Compound & Symmetry & Case & experimental value & Method & Remark & Result \\
\hline
MnAl4 & I4/m & - & - & DFT-HSE06 & doubtful; without LO-TO splitting & highest zone-center phonon frequency 291 cm-1 \\
Sc-Ru compound Sc$_{4}$Ru & I4/m & cell parameters taken from Sc$_{4}$Co & - & DFT-PBEsol & - & density of states within about 0.2 eV of the Fermi level 1.077 states/eV per atom \\
ZnSiO$_{3}$ & R32 & biaxially strained by -1.5% in the (0001) plane & unstrained ZnSiO3 (C2/c): volume 11.05 Å³/atom (diffraction) & DFT-r2SCAN & - & volume 8.7 Å³/atom \\
D022 NbNi$_{3}$ & - & - & - & LAK & - & density of states within about 0.2 eV of the Fermi level 0.398 states/eV per atom; mean Fermi velocity 4.207 10⁵ m/s \\
chromium platinum selenide CrPt$_{3}$Se$_{8}$ & C2/m & - & - & r²SCAN+rVV10 & - & density of states within about 0.4 eV of the Fermi level 0.223 states/eV per atom; spin polarisation near the Fermi level 9.33 %; largest spin moment on one atom 3.018 μB \\
In$_{4}$GaP$_{4}$Bi & R3m & - & - & PET-MAD-S 1.6 (machine-learned potential) & - & formation energy -0.26 eV/atom \\
SnGeSi4 & P-3m1 & - & - & SevenNet-l3i5 (machine-learned potential) & - & bulk modulus 73 GPa \\
uranium antimonide USb$_{2}$ & Pnma & - & USb2 (P4/nmm): volume 26.59 Å³/atom (diffraction) & DFT-PBEsol & - & volume 26.0 Å³/atom \\
lanthanum gallium telluride La$_{2}$GaTe & Cmcm & - & - & DFT-HSE06 & - & elastic Debye temperature 238.6 K \\
Sr$_{2}$Au$_{2}$PAs & P-6m2 & +2.4% uniaxial deformation along [11-20], cell otherwise fixed & - & WC & - & energy relative to the unstrained cell 6.180 meV/atom; uniaxial stress, positive in tension 3.517 GPa \\
indium aluminum gallium antimonide InAl$_{2}$Ga$_{2}$Sb$_{5}$ & Cm & Cm ordering & - & PET-OMat-S (machine-learned potential) & - & shear modulus (Hill average) 25.01 GPa; Young's modulus (Hill average) 62.94 GPa; highest zone-centre vibration of the computed cell 294.6 cm⁻¹; energy relative to the Imm2 order -0.172 meV/atom; Poisson's ratio (Hill average) 0.258; Vickers hardness (empirical estimate) 3.776 GPa \\
wurtzite InAs & P63mc & +2% uniaxial strain along [0001] & - & DFT-r2SCAN & - & energy relative to the unstrained cell 3.499 meV/atom; uniaxial stress, positive in tension 1.966 GPa \\
Ta-Co compound TaCo$_{2}$ & Fd-3m & at 3 gigapascals & TaCo2 (Fd-3m) at ambient pressure: volume 12.59 Å³/atom (diffraction) & DFT-r2SCAN & doubtful & volume 12.7 Å³/atom \\
Mn$_{3}$GeSn$_{2}$ & P6/mmm & spins antiparallel between neighbouring (0001) planes & - & optB88-vdW & - & density of states within about 0.4 eV of the Fermi level 0.838 states/eV per atom; largest spin moment on one atom 2.413 μB \\
Mg-Zr-Pt-Ga compound MgZrPt$_{4}$Ga$_{2}$ & Amm2 & (001) in-plane biaxial strain of +3%, no out-of-plane cell relaxation & - & SCAN+rVV10 & - & density of states within about 0.2 eV of the Fermi level 0.343 states/eV per atom \\
semseyite (Pb$_{9}$Sb$_{8}$S$_{21}$) & - & - & volume 25.10 Å³/atom (diffraction) & SG4 & - & volume 24.4 Å³/atom \\